Computed values

Zn3V2O8 [P4332] by a learned potential, quasi-harmonic to first order, on a structure that the potential relaxed and DFT didn't → direction-averaged linear CTE at 300 K (MLIP) 8.6 ppm/°C, mean linear thermal expansion coefficient from 300 to 1000 K predicted by a machine-learning potential 10.1 ppm/°C, Grüneisen γ (300 K, ML potential) 1.12, (∂P/∂T)_V at 300 K from a machine-learned interatomic potential 3.13 MPa/K, MLIP-predicted coefficient of thermal expansion αa at 300 K 8.6 ppm/°C, coefficient of thermal expansion in the b direction at 300 K calculated with a machine learning interatomic potential 8.6 ppm/°C; vs lab value: Zn3V2O8 (Cmce): linear thermal expansion coefficient 18.1 10⁻⁶/K (298 to 873 K, mean coefficient)
CaBrO4Cl [C2] by r2SCAN → formation energy per atom -0.7 eV/atom
ScVO4 (scandium orthovanadate) [P-43m] by r2SCAN → static dielectric constant ε0 13
CaCs2GeF6 [Fm-3m] by HSE06 (remark: without LO-TO splitting) → ω_max(Γ) 423 1/cm
PdRbH2 [P4/mmm] by r2SCAN+rVV10 → volumetric mass density 5.33 g/cm3, formation energy with respect to competing phases 53 meV/atom, cohesion energy 2.73 eV/atom, N(EF) 0.11 per eV per atom
LiPtCuSi [F-43m] by r2SCAN → volume per atom 13 Å3/atom
BeLi2Se2 [Ibam] by r2SCAN+rVV10 → minimum optical vibrational frequency 92 1/cm, maximum zone-center phonon frequency with LO-TO splitting 516 1/cm, total hyperbolic bandwidth 200 1/cm
Si(OH)2F2 [Pbca] by r2SCAN+rVV10 → magnetic moment 0.0 μB/atom
Th2K2P3F [P-6m2] by r2SCAN → volumetric mass density 4.97 g/cm3, formation energy with respect to competing phases 82 meV/atom, cohesion energy 4.74 eV/atom
GaTeCl [P63mc] by r2SCAN+D4 → magnetic moment 0.0 μB/atom
Cu7Al2Sn [Amm2] by phonons alone in r2SCAN, at 300 K → electron λ_mfp (300 K, r2SCAN) 16.2 nm
NbS2ICl [C2/m] by r2SCAN+rVV10 → volume per atom 26 Å3/atom
Ga4Al2O9 [P-3c1] by r2SCAN → effective hole mass mh* along the direction of largest mass 2.66 m_e, vertical energy spacing from the valence band edge to the next band below 0.18 eV, minimum energy separation to the next conduction band for states near the CBM 1.10 eV, minimum splitting between the top two valence bands near the VBM 0.00 eV, abs(Ec↑ − Ec↓) 0.00 eV, abs(Ev↑ − Ev↓) 0.00 eV
NaBBr4 [Cmcm] by rev-vdW-DF2 → volumetric mass density 3.41 g/cm3
Na2PtP [R3m] by phonons alone in r2SCAN, at 300 K → electron λ_mfp (300 K, r2SCAN) 5.2 nm
AgRhC2O6 [P63/m] by the Bethe-Salpeter equation (on r2SCAN's bands) → Bethe-Salpeter binding energy Eb of the first singlet exciton 1.374 eV, E(first bright exciton) − E(S1) 945 meV, energy of the first non-dark singlet exciton relative to the lowest singlet 945 meV, total oscillator strength f_tot of the first bright exciton 0.46 per nm³, oscillator strength f of the lowest-energy bright exciton, maximized over light polarization 0.7 per nm³, ΔEST 485.4 meV
greenockite (cadmium monosulfide) by a calculation of effective masses (r2SCAN on HSE06+D3's structure, without spin-orbit coupling) → hole effective mass in the lightest direction 1.08 m_e, effective hole mass mh* along the direction of largest mass 1.44 m_e, vertical energy spacing from the valence band edge to the next band below 0.00 eV, minimum energy separation to the next conduction band for states near the CBM 1.48 eV, minimum splitting between the top two valence bands near the VBM 0.00 eV; vs lab value: hole mass 0.8 m_e (density-of-states)
Ba2NH (barium hydride nitride) [R-3m] by r2SCAN → volumetric mass density 5.11 g/cm3, formation energy with respect to competing phases 7 meV/atom, cohesion energy 3.47 eV/atom
Ni2Ca6Si [P-3m1] by r2SCAN → volumetric mass density 2.24 g/cm3, formation energy with respect to competing phases -7 meV/atom, cohesion energy 3.19 eV/atom, N(EF) 0.88 per eV per atom
Li3Zn3Sb2As [Imm2] by HSE06 → formation energy per atom -0.5 eV/atom
Ge2BrF3 [P-3m1] by r2SCAN+rVV10 → magnetic moment 0.0 μB/atom
Pd3KP4 [P6/mmm], temperature: 300 by PET-OMAD, anharmonic (SCPH), static frequency at 300 K (on a structure that the potential relaxed and DFT didn't) → static-limit frequency of the softest q = 0 optical phonon at 300 K from SCPH with a machine-learned force field 43 1/cm
PbInSrH [P3m1] by r2SCAN → formation energy per atom -0.4 eV/atom
Ba3BN2I3 [P21/m] by r2SCAN+rVV10 → magnetic moment 0.0 μB/atom
ZnAuCuPd [Pmmm] by PBEsol → volumetric mass density 12.84 g/cm3, N(EF) 0.19 per eV per atom
NaSnN [P63mc] by optB86b-vdW → volumetric mass density 4.86 g/cm3, formation energy with respect to competing phases 16 meV/atom
Nb2PTe2 [R-3m] by r2SCAN+rVV10 → current spin polarization (I_maj − I_min)/(I_maj + I_min) 0.0 %, Fermi velocity (RMS average) 5.07 10⁵ m/s, ħω_p (minimum over directions) 1.26 eV, bulk resistivity times mean free path, ρ0λ 21.9 10⁻¹⁶ Ω m², ρλ along the best axis 15.3 10⁻¹⁶ Ω m², ρ0λ along the worst transport axis 170.3 10⁻¹⁶ Ω m²
α-yttrium sulfofluoride [P4/nmm] by HSE06 → calculated Eg 2.3 eV
MgIrSn4 [P4/nbm] by r2SCAN → volumetric mass density 8.74 g/cm3, cohesion energy 3.79 eV/atom, N(EF) 0.412 per eV per atom
ThBN [Cmcm] by isotropic Eliashberg theory in PBEsol → superconducting transition temperature from isotropic Eliashberg theory 0.0 K
HoCuGeCl6 [R3] by r2SCAN → hydrostatic piezoelectric coefficient dh 52.2 pC/N, max. piezoelectric shear coefficient d_shear 52.5 pC/N, maximum thickness-shear electromechanical coupling coefficient k² 13.9 %
Pt3Pd3Ti2 [P63/mmc] by r2SCAN → ħω_p (minimum over directions) 2.27 eV, maximum plasma frequency over all directions 3.02 eV, bulk resistivity times mean free path, ρ0λ 33.5 10⁻¹⁶ Ω m², ρλ along the best axis 21.7 10⁻¹⁶ Ω m², ρ0λ along the worst transport axis 45.9 10⁻¹⁶ Ω m², Fermi velocity (RMS average) 3.95 10⁵ m/s